DFT results

## rock-salt MgS (Fm-3m)
PBE results
V/N: 17.8 A^3/atom
measured: volume = 17.61 Å³/atom (diffraction)

## NiCoFe2 (Pmmm, no. 47)
LDA results
V/N: 10.0 A^3/atom

## V2Ni2CaO8 (R-3, no. 148)
PBE+U results
V/N: 11.9 A^3/atom

## PbGeCO (P3m1, no. 156)
SevenNet-0 (machine-learned potential) results
V/N: 18.8 A^3/atom